Calculated properties

| compound | symmetry | system | functional | remark | result | expt. |
|---|---|---|---|---|---|---|
| CaC2-I | I4/mmm | -3% uniaxial strain along [110] | PET-OMat-S (machine-learned potential) | - | E_strain 4.367 meV/atom; σ_uniaxial (tensile > 0) -3.081 GPa | - |
| sinoite (disilicon dinitride oxide) | - | pressure: 8 GPa | DFT (PBEsol) | - | distance from O to its farthest first-shell neighbor 1.626 Å; relative volume change -7.226 % | - |
| BiCdK | P4/nmm | - | PET-OMAD-S (machine-learned potential) | - | modulus of rigidity (Hill average) 11.51 GPa; Hill Young's modulus EH 29.07 GPa; elastic stiffness constant C11 44.65 GPa; elastic stiffness constant C12 11.80 GPa; elastic stiffness constant C13 11.56 GPa; elastic stiffness constant C33 28.72 GPa | - |
| cubic boron nitride | - | (111) in-plane biaxial strain of -1% | HSE06@PBE | - | calculated Eg (direct) 10.43 eV | BN (hexagonal (h-BN), P63/mmc): smallest direct gap = 6.45 eV (film, doped, 300 K, photocurrent excitation spectroscopy) |
| InBNP | P3m1 | - | PET-OMAD-S (machine-learned potential) | - | E_form -0.20 eV per atom | - |
| half-Heusler NiScSb | F4̄3m | - | DFT (PBEsol) | doubtful: the gap is so narrow that the bands may be inverted | average electron effective mass 0.80 m_0 | - |
| AlBNP | P3m1 | (0001) in-plane biaxial strain of +1.6% | DFT (PBEsol) | - | E_strain 7.525 meV/atom; mean in-plane stress σ∥ (positive = tensile) 6.519 GPa | - |
| LiTi₂ | P6₃/mmc | - | DFT (LDA) | doubtful: it includes the strain energy of another functional's geometry | E_form 0.42 eV per atom | - |
| Cs2AgYBr6 | Fm-3m | - | revPBE | - | calculated Eg 3.33 eV | - |
| B3 beryllium selenide | - | - | GLLB-SC | - | average electron effective mass 0.35 m_0 | - |
| anatase TiO2 | I41/amd | - | PET-OMat-S (machine-learned potential) | - | isotropic average of the lattice thermal conductivity tensor at room temperature 7.468 W/m·K; lattice thermal conductivity κ⊥ (normal to c) at room temperature 9.044 W/m·K; c-axis κ_lat at room temperature 4.315 W/m·K; isotropic average of the lattice thermal conductivity tensor at room temperature in the absence of isotopic disorder 7.484 W/m·K | TiO2 (I41/amd): thermal conductivity = 13.9 W/(m K) (film, 345 nm, in the basal plane, 295 K, beam-offset time-domain thermoreflectance), thermal conductivity = 4.3 W/(m K) (film, 345 nm, along c, 295 K, time-domain thermoreflectance); TiO2 (anatase, I41/amd): thermal conductivity = 5.7 W/(m K) (300 nm polycrystalline sputtered film, through-thickness, electrical conductivity below 3 S/m, pulsed light heating thermoreflectance) |
| Al₂InP₂As | I4̄m2 | keeping the InAl₂P₂Sb lattice | HSE06@PBE | - | calculated Eg 1.98 eV | - |
| ordered Mg₀.₂₅Zn₀.₇₅Te | P4̄3m | - | DFT (PBEsol) | - | E_form -0.48 eV per atom | - |
| zincblende gallium(III) antimonide | - | (001) in-plane biaxial strain of +2.4% | PBE+D3 | - | E_strain 7.584 meV/atom; mean in-plane stress σ∥ (positive = tensile) 1.756 GPa | - |
| CuPt-ordered In₀.₅Al₀.₅P | R3m | - | PET-OMAD-S (machine-learned potential) | - | average volume per atom 22.8 Å³ per atom | - |
| rutile germanium oxide | P4₂/mnm | (001) in-plane biaxial strain of -1.2% | DFT (PBEsol) | - | transverse elastic wave velocity in the polycrystal 4.658 km s⁻¹; elastic Debye temperature θD 734.4 K | unstrained GeO2 (rutile, P42/mnm): transverse speed of sound = 4.9 km/s (298 K), Debye temperature = 773.3 K (293 K, from elastic constants, Hill average of single-crystal elastic constants, ultrasonic pulse) |